Within HSE06@PBE, Li7TaO6 [R3] is found to have a calculated energy band gap of 6.4 eV. NiO [Fm-3m, no. 225] (under biaxial strain of +1.6% in the (110) plane) was studied in LDA (remark: not the ground state), where its magnetization M equals 0.0 Bohr magnetons per atom. Within PBE, CaF2-type CoSi2 is found to have a volume per atom of 13 Å3/atom. Measurements on CoSi2 (Fm-3m) find a volume of 12.87 Å³/atom (diffraction). Mo3ReS6Se2 [Cm, no. 8] (under biaxial strain of -2.25% in the (100) plane) was studied in PBE+D3(BJ), where its maximum first-shell bond length around rhenium equals 2.539 Å and its strain along the (100) plane normal equals 1.035 %. SnSi3O8 [Pmmm, no. 47] was studied in PBEsol, where its directionally averaged hole effective mass (harmonic mean) equals 1.357 m_0. In [Im-3m] was studied in MACE-MPA-0 (machine-learned potential), where its volume per atom equals 27 Å3/atom. In the lab, In (I4/mmm) shows a volume of 26.14 Å³/atom (diffraction). Within PBE, Pb3HfNb2O9 [Cmmm, no. 65] (under uniaxial strain of +3% in the [010] direction, other dimensions fixed) is found to have an average nearest-neighbour interatomic distance of 2.225 Å, a shortest Nb nearest-neighbour distance of 2.042 Å and a maximum first-shell bond length around niobium of 2.094 Å. Ga2Al4PAs5 [Cm] was studied in GFN1-xTB (tight binding), where its VRH shear modulus G equals 30.71 GPa, its isotropic Young's modulus in the Voigt–Reuss–Hill (VRH) scheme equals 79.54 GPa, its νH equals 0.295, its Vickers hardness (empirical model) equals 4.638 GPa, its speed of sound (longitudinal, polycrystalline) equals 5.094 km/s and its polycrystalline shear wave velocity equals 2.748 km/s. alpha-Ga2O3 [R-3c, no. 167] (under biaxial strain of +1.2% in the (0001) plane) was studied in PBEsol, where its low-frequency dielectric constant equals 16. Experimentally, Ga2O3 (alpha, corundum, R-3c) has a static permittivity of 18.01 (film, along c, 300 K, infrared ellipsometry with LST relation). CdZn3S2Se2 [Cmm2] (+2.4% biaxial strain in the (100) plane) was studied in PBE, where its volume per atom equals 24 Å3/atom. Within EAM (force field), Ni9Pt2Co [P4/mmm, no. 123] is found to have a volume per atom of 11 Å3/atom. Zn2SSe [P3m1] was studied in PBE, where its volume per atom equals 22 Å3/atom.